First-principles data

Formula & Space group & expt. & Theory & Volume [Å³/atom] \\
\hline
Nd4HgTe3 & Cmmm & - & r2SCAN+rVV10 & 32 \\
SrCa3O4 & Pm-3m & - & DFT (r2SCAN) & 15 \\
Rb$_2$NaCrF$_6$ & Fm$\bar{3}$m & volume 14.91 Å³/atom (diffraction) & r2SCAN+U & 15 \\
Zn2MnPd2O8 & C2/m & - & DFT (r2SCAN) & 11 \\